At the r2SCAN level, the Cu3Sb4Sc3(310) surface (space group #220) shows a surface energy of 0.81 J/m².
Experiment gives SrWO4 (I41/a) a density of 6.372 g/cm³ (tetragonal, X-ray). According to HSE06, scheelite SrWO4 (space group I41/a) has a theoretical least direct gap of 6.18 eV, a density of 6.27 g/cm³ and an energy above competing phases of -134 meV/atom.
According to r2SCAN, Cu2Ni7 (space group #164) has a volume of 10.7 Å³ per atom.
At the r2SCAN level, V4W3 (space group #139) shows a bulk modulus of 243 GPa.
According to r²SCAN+rVV10, against HSE06's band edges, a boron atom occupying a silicon lattice site in dehydroxylated pyrophyllite (Al2O11Si4) (space group #2) has a defect's deepest level, from the nearer band edge of 2.11 eV and a dopant acceptor level above the valence-band top of 2.11 eV.
According to r2SCAN, Co4GaTi3 (space group #123) has a mean surface energy of the equilibrium shape of 2.36 J/m², a flatness of the equilibrium shape of 1.04, an elongation of the equilibrium shape of 1, a sphericity of the equilibrium shape of 0.94 and a formation energy of a 5 nm particle of -0.194 eV per atom.
According to r²SCAN+rVV10, Y3InC (space group Pm-3m) has a volume of 23.6 Å³ per atom.
According to r²SCAN+rVV10, MgO6Sb2 (space group #162) has a shear modulus of 73 GPa and a Young's modulus of 187 GPa.
According to DD-RSH-CAM with spin-orbit coupling, Mg2CdZn2Se5 (space group Imm2) has a theoretical excess of the least direct gap over the band gap by DD-RSH-CAM of 0.00 eV.
According to r2SCAN, Co3Fe2Si (space group #164) has a formation energy of -0.34 eV per atom.
According to HSE06, Br9Cs3Tb2 (space group #167) (remark: 4f levels left out) has a theoretical least direct gap of 5.11 eV and a theoretical band gap with spin-orbit coupling of 5.06 eV.
Measurements on TeZn (F-43m) find a bulk modulus of 51 GPa. At the r²SCAN+rVV10 level, hexagonal TeZn (space group #186) shows a bulk modulus of 52 GPa.
According to r²SCAN+rVV10, the Ag2GeHgS3Te(110) surface (space group #8) (remark: about 0.7 eV more on a face of like energy) has a semilocal electron affinity of 4.94 eV and a semilocal ionisation energy of 5.17 eV.
According to r2SCAN, HgO10V4 (space group #12) has a volume of 13.0 Å³ per atom.
According to PBEsol, the (0001) surface of Ta2V3Si (space group P63/mmc) has a surface energy of 2.97 J/m².
According to HSE06, Mg8O16V5 (space group #1) has a theoretical band gap of 1.37 eV.
According to r²SCAN+rVV10, Na2Mg(SO3)2·2H2O (space group P-1) has a volume of 11.1 Å³ per atom.
At the HSE06 level, NaO6Si2Tb (space group #2) (remark: 4f levels left out) shows a theoretical least direct gap of 6.04 eV.
At the HSEsol level, MgCd3Zn8Te12 (space group P1) shows a volume of 29.8 Å³ per atom.
At the r2SCAN level, the (111) surface of VWO4 (space group Pbcn) shows a surface energy of 1.39 J/m².
At the r²SCAN+rVV10 level, AgCdInS3 (space group #122) shows a magnetic moment of 0.00 μB per atom.
According to r2SCAN, the (001) surface of Fe7Al (space group I4/mmm) has an adsorption energy of O by r2SCAN of -1.192 eV.
According to r2SCAN, the Ba7O32W8Y(22-1) surface (space group #5) has a surface energy of 0.54 J/m².
According to r²SCAN, without spin-orbit coupling, over all directions, Ag2GeO3 (space group #19) has an electron effective mass of 0.52 electron masses.
According to r2SCAN, Al3Hf2Pd (space group #194) has a density of 8.93 g/cm³, an energy above competing phases of -31 meV/atom, a cohesive energy of 5.28 eV/atom and a states at Fermi level of 0.59 per eV per atom.
According to r2SCAN, the (10-14) surface of Ca7ZnZr8(BO3)16 (space group R-3) has a surface energy of 0.93 J/m².
According to r²SCAN+U, MgNiMnO4 (space group P4122) has a bulk modulus of 178 GPa.
According to r2SCAN, La2Zn2O5 (space group Cc) has a bulk modulus of 119 GPa.
At the r2SCAN level, the (201) surface of Pr2HoSi2 (space group P4/mbm) shows a surface energy of 1.17 J/m².
According to r²SCAN+rVV10, stannite-type Cu2SiTe4Zn has an energy of the cheapest swap of two unlike atoms of 0.16 eV.
At the HSE06 with spin-orbit coupling where it matters, at 300 K level, Bi6O12U (space group #148) shows a density-of-states mass of the electrons in HSE06 of 21.55 mₑ.
At the r2SCAN level, Ti5Sn3 (space group P63/mcm) shows a density of 6.51 g/cm³, an energy above competing phases of -1 meV/atom, a cohesive energy of 4.54 eV/atom and a states at Fermi level of 0.67 per eV per atom.